Computed values

## 3R-molybdenum disulfide (R3m), nanosheet, 1-layer slab
PBE+D2 results
VBM depth below vacuum: 5.9 eV
measured: MoS2 (2H monolayer, P63/mmc): ionisation energy 6.02 eV (monolayer, UPS)

## wurtzite indium antimonide (P6_3mc), (11-20) slab, 4.5 Å thick layer
PBE results
VBM depth below vacuum: 4.9 eV
measured: InSb (F-43m): ionisation energy 4.8 eV (photoemission threshold)

## GaAlNAs (P3m1), (11-20) surface, 3.6 Å film
PBEsol results
VBM depth below vacuum: 5.5 eV

## CuAlTe2 (copper aluminum ditelluride) (R-3m), (11-20) slab, 8.0 Å thick layer
PBEsol results
VBM depth below vacuum: 5.2 eV